DFT results

GaAlSb2 (gallium aluminum antimonide) (P3m1, No. 156), (10-10) plane strained biaxially by -1.5%; PBEsol; c: 20.91 Å; volumetric mass density: 4.996 g/cm3; average nearest-neighbor distance ⟨d_NN⟩: 2.629 Å; min. Ga–1NN distance: 2.617 Å; maximum first-shell bond length around gallium: 2.650 Å; ε_zz (z normal to the (10-10) plane): 1.014 %
NaNbS2 (sodium niobium sulfide) (P63/mmc, No. 194), (10-10) plane strained biaxially by -1.5%; PBE; c: 14.05 Å; volumetric mass density: 4.232 g/cm3; average nearest-neighbor distance ⟨d_NN⟩: 2.568 Å; min. S–1NN distance: 2.498 Å; maximum first-shell bond length around sulfur: 2.515 Å; ε_zz (z normal to the (10-10) plane): 0.834 %; vs measured: unstrained NaNbS2 (P63/mmc): a = 3.366, c = 14.52 Å (diffraction)